PBE+D3(BJ) gives Janus SnSSe (at p = 3 GPa) a frequency of the lowest Γ-point optical mode (negative values denote imaginary frequencies) of 154.1 cm⁻¹. PBE+U predicts that orthorhombic RbAgVO3 (rubidium silver vanadium oxide) [Cmcm, #63] has a cell volume per atom of 16 Å³/atom. PBEsol+SOC predicts that trigonal SnGe3 (tin germanide) [P3m1, #156] (ε_biax = +0.8% in the (0001) plane) has a N(E) within ~0.2 eV of E_F of 0.091 states/eV per atom, a strain energy E_s of 1.357 meV/atom and an average in-plane stress (tensile positive) of 1.069 GPa. GGA-PBEsol gives rutile tin dioxide [P4_2/mnm, #136] (ε_biax = -1.6% in the (001) plane) a (001) out-of-plane strain of 1.215 %. PET-OMat-S (machine-learned potential) predicts that trigonal LaAgOS (lanthanum silver oxysulfide) [P3m1, #156] (+1.6% (0001) biaxial strain, out-of-plane dimension fixed) has a frequency of the lowest Γ-point optical mode (negative values denote imaginary frequencies) of 30.40 cm⁻¹. GGA-PBE gives monoclinic Ge2Sc2Te5 [Cm, #8] a cell volume per atom of 30 Å³/atom. GGA-PBE predicts that cinnabar-type CdTe [P3121] (+0.75% biaxial strain in the (0001) plane) has a strain energy E_s of 0.464 meV/atom and an average in-plane stress (tensile positive) of 0.307 GPa. MACE-MPA-0 (machine-learned potential) predicts that RbLaSn2O6 [P4/mmm] has a cell volume per atom of 14 Å³/atom. LDA (VWN) gives alpha-tin monoselenide a CBM effective mass of 0.14 mₑ. GGA-PBE predicts that Zn3Ga [Immm] (+2% biaxial strain in the (001) plane, other dimensions held) has a calculated energy band gap of 0.0 eV. LDA gives orthorhombic TiHf2Si6 (titanium hafnium silicide) [C222, #21] a cell volume per atom of 15 Å³/atom. GGA-PBE predicts that rhombohedral perovskite potassium niobate has a mean clamped-ion dielectric constant of 5.457. When KNbO3 (Amm2) is measured, the electronic permittivity is 4.5 (single crystal, at 1060 nm, square of refractive index at 1.06 um). GGA-PBE predicts that trigonal GaAlAsSb [P3m1, #156] has a frequency of the lowest Γ-point optical mode (negative values denote imaginary frequencies) of 50.04 cm⁻¹. GGA-PBE predicts that trigonal Li3Au3PAs [P3m1, #156] has a N(E) within ~0.2 eV of E_F of 0.106 states/eV per atom. GGA-PBE gives tetragonal V5GeSi2 [I4/mcm, #140] a cell volume per atom of 14 Å³/atom. GGA-PBEsol gives L11 NiCu an average Fermi velocity of 3.496 10⁵ m/s, an isotropically averaged Drude plasma energy of 5.459 eV, a basal-plane Drude plasma energy ħω_p of 5.864 eV, an orientation-averaged ρλ product of 6.840 10⁻¹⁶ Ω m², a (ρλ)_ab of 5.746 10⁻¹⁶ Ω m² and a ρ_0 × λ (∥ c) of 11.05 10⁻¹⁶ Ω m². MACE-MPA-0 (machine-learned potential) gives MgAuP [Pnma] a cell volume per atom of 18 Å³/atom. vdW-DF-cx gives tetragonal PbSi9 (lead silicide) [I-4m2, #119] (remark: doubtful) a N(E) within ~0.2 eV of E_F of 0.071 states/eV per atom. GGA-PBEsol predicts that orthorhombic Ag (silver) [Cmcm, #63] has a mass per unit volume of 10.27 g/cm³, a mean distance to the closest neighbouring atom of 2.759 Å, a cell parameter a of 2.759 Å, a length of lattice vector b of 8.989 Å, a c lattice constant of 2.813 Å and a smallest separation between any silver atom and another atom of 2.759 Å. In the lab, Ag (cubic close-packed, Fm-3m) shows a density of 10.5 g/cm³. SevenNet-0+D3(BJ) (machine-learned potential) gives ScIn3O6 [P-3m1] (+1.6% uniaxial strain along [11-20], other dimensions held) a strain energy E_s of 2.454 meV/atom and an axial stress under uniaxial loading (tensile positive) of 3.587 GPa. GGA-PBE gives Ca2ZrTiO6 [P4/mmm] a mass per unit volume of 4.018 g/cm³, a mean distance to the closest neighbouring atom of 2.126 Å, a cell parameter a of 4.035 Å, a c lattice constant of 8.002 Å and a mean distance d_avg of the 12 nearest atoms from the Ca site of 2.847 Å. MACE-MPA-0 (machine-learned potential) gives calcite calcium carbonate [R-3c, #167] (at p = 4 GPa) a cell volume per atom of 12 Å³/atom. In the lab, CaCO3 (R-3c) at ambient pressure shows a volume of 12.20 Å³/atom (diffraction). PBE+D3(BJ) gives hexagonal MoReS2Se2 [P-6m2, #187] (ε_biax = +1.6% in the (0001) plane) a cell parameter a of 3.203 Å, a c lattice constant of 12.37 Å, a mass per unit volume of 7.616 g/cm³, a mean distance to the closest neighbouring atom of 2.473 Å, a shortest Se nearest-neighbour distance of 2.531 Å and a maximum first-shell bond length around selenium of 2.531 Å. rev-vdW-DF2 predicts that hexagonal B2NP [P-6m2, #187] has a cell volume per atom of 12 Å³/atom. MACE-MPA-0 (machine-learned potential) predicts that orthorhombic W2MoSi6 (tungsten molybdenum silicide) [C222, #21] (+4.5% uniaxial deformation along [100], cell otherwise fixed) has a strain energy E_s of 38.54 meV/atom and an axial stress under uniaxial loading (tensile positive) of 18.52 GPa. GGA-PBEsol predicts that monoclinic GeSi3O8 [C2/m, #12] (ε_biax = -1% in the (100) plane) has a cell volume per atom of 8 Å³/atom. PBEsol+D3 gives cubic K6NI3 [Fm-3m, #225] a ΔH_f of -1.0 eV per atom. GGA-PBEsol predicts that tetragonal In2SbAs [P-4m2, #115] (ordered P-4m2 structure with 67% unlike-atom pairs) (remark: doubtful: it includes the strain energy of another functional's geometry) has a ΔE relative to the Pmm2 configuration of 2.432 meV/atom. LDA gives trigonal Pb2CdBr6 (lead cadmium bromide) [P3m1, #156] a ΔH_f of -1.1 eV per atom. PBE+D3(BJ) gives trigonal In2Ga2SSe3 [P3m1, #156] (ε_biax = -2% in the (0001) plane) (remark: without LO-TO splitting) a highest phonon wavenumber at q = 0 (without LO–TO splitting) of 306 cm⁻¹. r²SCAN gives hexagonal LuOs3B2 (lutetium osmium boride) [P6/mmm, #191] (ε_biax = +0.8% in the (10-10) plane) a cell volume per atom of 13 Å³/atom. When unstrained LuOs3B2 (P6/mmm) is measured, the volume is 13.16 Å³/atom (diffraction). PBE+U gives Ba2NiReO6 [Fm-3m] a ΔH_f of -2.5 eV per atom.